First-principles data

In the lab, MnPt3 (Pm-3m) shows a volume of 14.83 Å³/atom (diffraction). PBE gives L12 MnPt3 a mean atomic volume of 15.1 Å³/atom.

SevenNet-l3i5 (machine-learned potential) predicts that Ru2Sc2CaSr3O12 (space group R3) has a mean atomic volume of 12.9 Å³/atom.

As measured, Ni3Sn4 (C2/m) has a volume of 17.86 Å³/atom (diffraction). LDA predicts that Ni3Sn4 (space group C2/m) has a mean atomic volume of 17.0 Å³/atom.

LDA predicts that Al3Ga2As2SbP2 (space group Cm) has a mean atomic volume of 22.4 Å³/atom.

PBEsol gives PbCa2BaO (space group P4/mmm) a mean atomic volume of 26.0 Å³/atom.

When AuAl2 (Fm-3m) is measured, the volume is 18.00 Å³/atom (diffraction). PBEsol gives purple plague (AuAl2) a mean atomic volume of 18.0 Å³/atom.

r2SCAN gives MgSn3O4 (space group P-1) a mean atomic volume of 17.6 Å³/atom.

In experiments on PbCsI3 (Pnma), the volume is 47.46 Å³/atom (295 K, diffraction). PET-MAD-S 1.6 (machine-learned potential) predicts that tetragonal PbCsI3 has a mean atomic volume of 49.2 Å³/atom.

Experiment gives GeO2 (P42/mnm) a volume of 9.21 Å³/atom (diffraction). PBEsol predicts that β-quartz GeO2 (space group P6222) has a mean atomic volume of 16.4 Å³/atom.

Measurements on ZnSe (F-43m) find a volume of 22.76 Å³/atom (diffraction). PBE predicts that sphalerite ZnSe has a mean atomic volume of 23.6 Å³/atom.

PET-OMat-S (machine-learned potential) gives B3BiAsSb (space group P3m1) a mean atomic volume of 17.8 Å³/atom.

PBE predicts that ordered BaTe0.5S2.5 (space group Cmm2) has a mean atomic volume of 26.8 Å³/atom.

LDA gives GaIn4BP3As3 (space group Cm) a mean atomic volume of 22.5 Å³/atom.

PBE+D3(BJ) predicts that AlGaSb2 (space group P-4m2) has a mean atomic volume of 29.2 Å³/atom.

r²SCAN+D3(BJ) predicts that Nb2LiNaO6 (space group R3) has a mean atomic volume of 11.3 Å³/atom.

r²SCAN+D3(BJ) gives PtSTe (space group P-3m1) a mean atomic volume of 20.8 Å³/atom.

MACE-MPA-0 (machine-learned potential) predicts that V2TiHfO8 (space group C222) has a mean atomic volume of 12.3 Å³/atom.

SevenNet-0 (machine-learned potential) gives Sn3SiGe2O12 (space group P2) a mean atomic volume of 16.9 Å³/atom.

MACE-MPA-0 (machine-learned potential) gives Ga2NP (space group Pmn21) a mean atomic volume of 16.0 Å³/atom.

PBEsol gives arsenopyrite-type RuSbS a mean atomic volume of 18.1 Å³/atom.

PBE+D3(BJ) gives CuLiBr2 (space group P-4m2) a mean atomic volume of 21.9 Å³/atom.

r²SCAN+rVV10 predicts that SnZrSe4 (space group C2/m) has a mean atomic volume of 26.2 Å³/atom.

As measured, Si (Fd-3m) has a volume of 20.02 Å³/atom (298 K, diffraction). LDA predicts that diamond cubic Si (space group Fd-3m) has a mean atomic volume of 20.0 Å³/atom.

Measurements on In (I4/mmm) find a volume of 25.49 Å³/atom (diffraction). PET-MAD-S 1.6 (machine-learned potential) predicts that face-centered tetragonal In has a mean atomic volume of 26.0 Å³/atom.

In experiments on Tl2O (R-3m), the volume is 22.51 Å³/atom (diffraction). PBE+D3(BJ) predicts that Tl2O (space group R-3m) has a mean atomic volume of 23.0 Å³/atom.

r2SCAN predicts that Ag2InGaSe4 (space group I-4) has a mean atomic volume of 26.5 Å³/atom.

CHGNet 0.3.0+D3(BJ) (machine-learned potential) predicts that W2S3Se (space group C2/m) has a mean atomic volume of 18.2 Å³/atom.

LDA predicts that AlGaSbAs (space group I212121) has a mean atomic volume of 25.4 Å³/atom.

MACE-MPA-0 (machine-learned potential) gives Ti2ZrHfPb4O12 (space group Imm2) a mean atomic volume of 14.5 Å³/atom.

PET-MAD-S 1.6 (machine-learned potential) gives ZnHg2Te3 (space group Imm2) a mean atomic volume of 33.0 Å³/atom.

GFN1-xTB (tight binding) gives Al4As3P (space group P-43m) a mean atomic volume of 21.5 Å³/atom.

AM05 predicts that AlGa2InP3Sb (space group Pm) has a mean atomic volume of 24.0 Å³/atom.